DFT results

crystal; space group; system; theory; remark; energy of formation [eV per atom]; lab value
LaYNb2O8; C2, no. 5; -; DFT-LDA; -; -3.56; -
ordered Hf0.25Zr0.75O2; I-42m, no. 121; -; DFT (PBE); doubtful: it includes the strain energy of another functional's geometry; -3.44; -
In2AlN3; Cmc21, no. 36; -; PET-OMat-S (machine-learned potential); -; -0.45; -
Li4Ag2PbBi; R3m, no. 160; -; DFT (PBEsol); -; -0.34; -
CdI2-type FeBr2; -; ultrathin sheet, 1 layer; rVV10; -; -0.59; -
NbW3Te3SSe4; -; sheet; DFT (PBEsol); -; -0.49; -
ordered Ba0.75Ca0.25FCl; I4mm, no. 107; -; WC; -; -3.43; -
NbIrSi; Pnma; -; DFT-LDA; doubtful: it includes the strain energy of another functional's geometry; -0.90; -
NiCu5; C2/m, no. 12; -; PET-OMat-S (machine-learned potential); -; 0.00; -
ordered PtGe0.5Si0.5; Pmma, no. 51; -; DFT (PBE); doubtful: it includes the strain energy of another functional's geometry; -0.44; -
MoSeTe; P3m1, no. 156; -; MS2; doubtful: it includes the strain energy of another functional's geometry; -0.48; -
Cs2GeF6; P-3m1, no. 164; -; DFT (PBEsol); -; -2.80; -
ScAlO3 perovskite; -; -; DFT-LDA; doubtful: it includes the strain energy of another functional's geometry; -3.79; -
antifluorite Rb2S; -; -; PET-OMat-S (machine-learned potential); -; -1.01; formation enthalpy -362 kJ/mol (298 K, thermochemical tables)
AgInW2O8; P2/c, no. 13; -; r2SCAN meta-GGA; -; -1.99; -
thortveitite-type Mn2V2O7; -; -; r2SCAN+rVV10; not the ground state; -2.46; -